Simulation summary

According to MACE-MPA-0 (machine-learned potential), Ba2ZnAsBi (#46) (uniaxially strained by +1.6% along [100]) has a volume of 35.3 Å³/atom.

According to DFT-r2SCAN, In3Te2S (#139) (3 GPa) has a volume of 26.4 Å³/atom.

At the MACE-MPA-0 (machine-learned potential) level, InAlO3 (#160) (biaxially strained by -1% in the (11-20) plane) shows a volume of 11.1 Å³/atom.

According to DFT-PBEsol, NbWCrN3 (P3m1) (remark: not the ground state; doubtful) has a volume of 9.6 Å³/atom.

At the PBE+U level, Ba3FeVO7 (I4mm) shows a volume of 14.7 Å³/atom.

At the PET-OMat-S (machine-learned potential) level, RhCuAl4 (#123) (2.5 GPa) shows a volume of 16.3 Å³/atom.

According to SevenNet-0+D3(BJ) (machine-learned potential), ordered InSe0.75S0.25 (#156) has a volume of 28.9 Å³/atom.

At the DFT-PBE level, BaSrZr2O6 (#123) shows a volume of 14.9 Å³/atom.

According to DFT-PBE, purple plague (Al2Au) (#225) has a volume of 18.5 Å³/atom. Experimentally, Al2Au (Fm-3m) has a volume of 18.00 Å³/atom (diffraction).

According to PBE+D3(BJ), Cs2AuInBr6 (#225) (2 GPa) has a volume of 31.7 Å³/atom.

According to PET-MAD-S 1.6 (machine-learned potential), CrReO6 (#123) (5 GPa) has a volume of 12.2 Å³/atom.

According to PET-OMAD-S+D3(BJ) (machine-learned potential), KScHf2O6 (#38) (10 GPa) has a volume of 12.6 Å³/atom.